Computed values

Within revPBE0, rhombohedral SrPdH₆ [R-3m, #166] (uniaxial strain ∥ [0001]: -2.25%, transverse dimensions constant) is found to have a calculated VBM–CBM gap of 3.44 eV. Within DFT-LDA, tetragonal NiBiIn₄ [P4/mmm, #123] is found to have a bulk modulus B of 65 GPa. orthorhombic BaCaSnBi [Pmmm, #47] was studied in DFT (r2SCAN) (remark: without LO-TO splitting), where its highest-frequency Γ mode without LO–TO splitting equals 136 cm⁻¹. AgPtNiZn [I-4m2] (on the lattice of MgPtNiZn) was studied in DFT (r2SCAN), where its net spin moment equals 0.03 μB per atom. monoclinic ordered Sn₀.₄Si₀.₆ [Cm, #8] (lattice fixed to that of Ge₂Si₃) was studied in vdW-DF-cx, where its calculated VBM–CBM gap equals 0.00 eV. Within hybrid DFT (HSE06), tetragonal Zn₃WN₄ [I-42m, #121] is found to have a calculated minimum direct band gap of 3.528 eV. Within PET-OMat-S+D3(BJ) (machine-learned potential), triclinic YTiBr₂Cl₄ [P1, #1] is found to have a volume per atom of 28.0 Å^3/atom. Within hybrid DFT (HSE06), rhombohedral Hf₅Ga₂C₃ [R-3m, #166] (pressurized to 4 GPa) is found to have a density of electronic states g(E) within roughly 0.2 eV on either side of the Fermi level of 0.210 states/eV per atom. Within MACE-MPA-0 (machine-learned potential), rhombohedral Nb₃Mo₄ [R3m, #160] is found to have a frequency of the lowest Γ-point optical mode (negative values denote imaginary frequencies) of 161.5 cm⁻¹. Within DFT (PBEsol), half-Heusler ScPdBi is found to have a calculated VBM–CBM gap of 0.20 eV. triclinic Cu₂Hg₂In₂Te₃S₃ [P1, #1] was studied in DFT (PBEsol), where its volume per atom equals 26.5 Å^3/atom. tetragonal ZrHf₂W [P4/mmm, #123] was studied in DFT (PBEsol), where its bulk modulus B equals 127 GPa. Within DFT (r2SCAN), cubic Pt₆SnSb [Fm-3m, #225] is found to have a formation enthalpy of -0.25 eV per atom. C15 ZrCo2 [Fd-3m] (+1.6% uniaxial strain along [001], other dimensions held) was studied in DFT (PBEsol), where its density of electronic states g(E) within roughly 0.2 eV on either side of the Fermi level equals 1.266 states/eV per atom, its direction-averaged Drude plasma frequency equals 3.812 eV, its in-plane Drude plasma frequency equals 3.796 eV, its ωp ∥ c equals 3.844 eV, its direction-averaged ρλ equals 8.402 10⁻¹⁶ Ω m² and its product of resistivity and electron mean free path in the ab plane equals 8.488 10⁻¹⁶ Ω m². Within DFT-LDA, half-Heusler TaFeSb is found to have an effective mass of electrons of 0.34 m0. Within hybrid DFT (HSE06), tetragonal Ru₂PtPd [P4/mmm, #123] is found to have a density of electronic states g(E) within roughly 0.2 eV on either side of the Fermi level of 1.096 states/eV per atom, an average Fermi velocity of 4.700 10⁵ m/s, a G_VRH of 134.9 GPa, a polycrystalline Young's modulus (Hill) of 350.6 GPa, a second-order elastic constant C11 of 460.2 GPa and a second-order elastic constant C12 of 188.5 GPa. Within LDA+SOC, trigonal Sc₂InAlN₄ [P3m1, #156] (remark: without LO-TO splitting) is found to have a highest-frequency Γ mode without LO–TO splitting of 745 cm⁻¹. Within DFT (PBEsol), trigonal Cd₃Zn₃S₅Se [P3m1, #156] is found to have an elastic Debye temperature θD of 260.2 K. Within PET-MAD-S 1.6 (machine-learned potential), La2GaTe [R-3m] is found to have a frequency of the lowest Γ-point optical mode (negative values denote imaginary frequencies) of 83.63 cm⁻¹. tetragonal AgTlSiSe₄ [I-4, #82] was studied in DFT (r2SCAN), where its frequency of the lowest Γ-point optical mode (negative values denote imaginary frequencies) equals 41.01 cm⁻¹. Within DFT (r2SCAN), hexagonal Zr₄AgSnC₂ [P-6m2, #187] is found to have a volume per atom of 17.8 Å^3/atom. Within PBEsol+D3(BJ), antifluorite lithium oxide (under uniaxial strain of +1.5% in the [001] direction) is found to have a volume per atom of 7.9 Å^3/atom. When unstrained Li2O (Fm-3m) is measured, the volume is 8.19 Å³/atom (diffraction). rhombohedral lithium zinc nitride [R3m, #160] was studied in PET-OMat-S (machine-learned potential), where its frequency of the lowest Γ-point optical mode (negative values denote imaginary frequencies) equals 49.70 cm⁻¹. orthorhombic TiNb₂ [Cmmm, #65] was studied in DFT (PBEsol), where its density of electronic states g(E) within roughly 0.2 eV on either side of the Fermi level equals 1.618 states/eV per atom. MoPt2-type WPt₂ was studied in hybrid DFT (HSE06), where its volume per atom equals 15.0 Å^3/atom. orthorhombic In₂GaNAs₂ [Imm2, #44] was studied in DFT (r2SCAN), where its calculated VBM–CBM gap equals 0.00 eV. rhombohedral AuAlS₂ [R-3m, #166] was studied in mTASK (remark: doubtful), where its effective mass of electrons equals 0.37 m0. Cu2SiS2Se [Imm2] was studied in PET-MAD-S 1.6 (machine-learned potential), where its frequency of the lowest Γ-point optical mode (negative values denote imaginary frequencies) equals 69.90 cm⁻¹, its Tr(κL)/3 at 300 K equals 3.827 W/mK and its average lattice thermal conductivity of the isotopically pure crystal at 300 K equals 3.864 W/mK. rhombohedral LiSbSe₂ [R-3m, #166] was studied in DFT (PBEsol) (remark: without LO-TO splitting), where its highest-frequency Γ mode without LO–TO splitting equals 246 cm⁻¹. orthorhombic TiW₃B₄ [Pmm2, #25] was studied in PET-OMAD-S (machine-learned potential), where its G_VRH equals 188.0 GPa, its polycrystalline Young's modulus (Hill) equals 463.0 GPa, its Poisson's ratio (Voigt–Reuss–Hill average) equals 0.231, its polycrystalline P-wave velocity equals 6.410 km s⁻¹, its aggregate shear-wave velocity VS equals 3.790 km s⁻¹ and its elastic Debye temperature θD equals 576.6 K. cubic Nb₃Ni [Pm-3n, #223] (lattice fixed to that of Nb₃Pt) was studied in TM, where its density of electronic states g(E) within roughly 0.2 eV on either side of the Fermi level equals 1.191 states/eV per atom and its maximum site-projected spin moment equals 0.000 Bohr magnetons. Within HSE12, hexagonal ordered Mg₀.₅Zn₀.₅O [P-6m2, #187] is found to have a calculated minimum direct band gap of 4.311 eV. Measurements on Mg0.5Zn0.5O (alloy, P63mc) find a band gap of 4.5 eV (film).